Computed values

At the BEEF-vdW level, SrPb4SeS4 in Imm2 shows a volume of 28.5 Å³ per atom.

At the r²SCAN level, GaAl3As4 in P3m1 shows a lattice constant a of 4.002 Å and a lattice constant c of 13.17 Å.

According to PET-OMAD-S (machine-learned potential), InGaAl4SbAs5 in Cm has a volume of 24.7 Å³ per atom.

According to HSE12s, a (010)-oriented WPt5 surface in Cmmm (11.7 Å thick film) has a calculated band gap of 0.00 eV.

According to MS1, Co2PtNi in I4/mmm (remark: doubtful: it includes the strain energy of another functional's geometry) has a formation energy of -0.19 eV per atom.

At the r²SCAN level, a (110)-oriented Ba2CaRuO6 surface in Fm-3m (8.8 Å thick film) (remark: not the ground state) shows a mean distance to the nearest neighbour of 2.116 Å, a distance between the film's outermost nuclei of 8.259 Å and a shortest distance between two atoms of 1.767 Å.

According to HSE06, a (010)-oriented In2Al3P3As2 surface in Cm (6.1 Å thick film) has a calculated band gap of 1.13 eV.

According to r²SCAN, the (100) surface of GaB4As5 in Imm2 (6.9 Å film) has an ionization energy of 5.45 eV.

According to r2SCAN+SOC, RbLi2BiCl6 in R-3 has a calculated band gap of 3.36 eV.

According to B3PW91, tetragonal spinel GeCu2O4 has a calculated widest gap near the Fermi level of 3.079 eV, a calculated gap between filled and empty levels of 3.079 eV and a largest spin moment on one atom of 0.713 μB. In experiments on it, the ordered moment is 0.89 μB (for Cu, roughly, at 2 K, by neutron diffraction, on a powder).

According to HISS, the (11-20) surface of Zn4SSe3 in P3m1 (3.9 Å film) has a calculated smallest direct gap of 4.250 eV.

At the BEEF-vdW level, a (11-20)-oriented Mn2Rh3Ge surface in P-3m1 (8.5 Å thick film) (remark: doubtful: it includes the strain energy of another functional's geometry) shows a surface energy of 1.73 J/m².

At the LDA level, a film with its surfaces parallel to the (110) planes of Ni2CuSb (thickness t ≈ 10 Å) shows a work function of 4.71 eV.

According to r²SCAN, a phosphorus-for-tellurium substitution (next to 3 Cr and 1 Mn) in Cr3Mn3Te8 in R-3m (1-in-16 replacement) has a lattice constant a of 8.091 Å, a lattice constant c of 19.87 Å, a mean distance from the doped site to its 4 nearest neighbours of 2.478 Å and a change in volume per atom of -2.985 %.

According to HSE06, a (110)-oriented La2AsSe surface in P4/mmm (12.1 Å thick film) (remark: doubtful: it includes the strain energy of another functional's geometry) has a surface energy of 0.54 J/m².

At the PET-OMAD-S (machine-learned potential) level, AgSbS2 in Pnma shows a volume of 22.8 Å³ per atom. When AgSbS2 (C2/c) is measured, the volume is 23.17 Å³/atom (diffraction).

According to r²SCAN, a neutral hafnium vacancy defect in Hf2WIrO8 in Cmmm (24-atom host supercell) has a mean outward shift of the defect site's first shell of neighbours of 0.137 Å and a largest shift of a host atom of 0.246 Å.

At the rev-vdW-DF2 level, a neutral tellurium vacancy defect (site 6 of 8) in SnGeTe2 in Cm (relative to the pure elements, supercell of 48 atoms) (remark: doubtful: it includes the strain energy of another functional's geometry) shows a formation energy of 2.47 eV.

At the PBEsol level, PtPd6Cd in P4/mmm shows a density of states within about 0.4 eV of the Fermi level of 1.282 states/eV per atom.

According to r²SCAN, a neutral silver-on-palladium antisite in PdAg3 in P6_3/mmc (Pd-rich limit, 24-atom supercell) has a formation energy of 0.29 eV.

According to LDA, the (100) surface of CaNiSb2 in P4/nmm (4.3 Å film) (remark: doubtful) has a density of states within about 0.2 eV of the Fermi level of 0.686 states/eV per atom.

According to r²SCAN, P substituting for S (site 1 of 4) in TaSn3S8 in P2/m (1 in 16) (remark: doubtful: it includes the strain energy of another functional's geometry) has a substitution energy of 2.16 eV.

At the r2SCAN+SOC level, a (110)-oriented Ca5ZnIn4 surface in P4/mmm (10.7 Å thick film) (remark: doubtful: the cells may differ in a second way, such as a distortion that only some of them made, so their differences needn't come from the stated change) shows a work function of 3.15 eV.

At the HSE06 level, a neutral chromium vacancy defect in Ba2CaCr2O6 in I4/mmm (44-atom host supercell) shows a calculated gap between filled and empty levels of 1.761 eV, a net spin moment of the cell of 18 μB and a largest spin moment on one atom of 2.509 μB.